Simulation summary

1. Hf$_{3}$S$_{5}$Se$_{5}$Ta$_{2}$ [P3m1], neutral V$_\text{Ta}$ (site 1 of 2), 45 atoms/cell: HSE06+D3(BJ) mean density of states in a window of roughly ±0.4 eV centred on E$_{F}$ 0.173 states/eV per atom
2. calcite-type scandium borate [R$\bar{3}$c]: SCAN+rVV10 V/N 10 A^3/atom [experiment: volume 9.93 Å³/atom (diffraction)]
3. tetragonal silver gallium sulfide, P$_\text{Ag}$, substitution level 1/10: r2SCAN+rVV10+SOC energy of substitution 2.7 eV
4. Ta3V3CrGa [R3]: r2SCAN V/N 15 A^3/atom
5. FeB-type zirconium monogermanide, Hf$_\text{Zr}$, substitution level 1/16: N12 (remark: doubtful: it includes the strain energy of another functional's geometry) energy of substitution 0.3 eV
6. CoTeMoO6, V_{Mo}^{×} in a sheet, calculated in a cell of 36 atoms: r2SCAN+rVV10 (remark: not the ground state; doubtful) VBM depth below vacuum 6.0 eV
7. O$_{6}$PbRuTe [P312], (11$\bar{2}$0) surface, 7.9 Å thick layer: PBEsol specific surface energy 0.6 J/m²
8. Rb2NaZrOF5 [I4mm], neutral Na-on-Rb antisite, 30-atom cell: DD-r2SCANH calculated largest E$_{g}$ near the Fermi energy 9.239 eV, calculated ε(lowest unoccupied) − ε(highest occupied) 9.239 eV
9. BaBr$_{2}$H [P2/m]: HSE06 calculated largest E$_{g}$ near the Fermi energy 5.786 eV, calculated ε(lowest unoccupied) − ε(highest occupied) 5.786 eV
10. ZnTiO3 [Cmc21]: OFR2 (remark: doubtful) m$_{e}$* 1.88 m0
11. intermetallic FeCoRu$_{2}$Ga$_{4}$ [I4mm]: r2SCAN+rVV10 (remark: doubtful) mean density of states in a window of roughly ±0.4 eV centred on E$_{F}$ 0.541 states/eV per atom, spin polarization around the Fermi energy -14.48 %, largest local magnetic moment (spin contribution) 2.585 Bohr magnetons
12. KNaNbO$_{6}$Ta [Pmmm]: rMGGAC (remark: doubtful) harmonic mean of the directional hole effective masses 1.532 m0